## wurtzite CSi
GW (G0W0@PBE) results
calculated band gap: 3.13 eV
observed: band gap 3.33 eV (optical)

## MoRu2Ti (space group P4/mmm)
MACE-MPA-0 (machine-learned potential) results
bulk modulus: 261 GPa

## Ga4TeSe2S (space group R3m)
LDA results
volume: 23.9 Å³ per atom

## TiTa (space group R-3m)
r2SCAN+rVV10 results
remark: doubtful: it includes the strain energy of another functional's geometry
formation energy: 0.15 eV per atom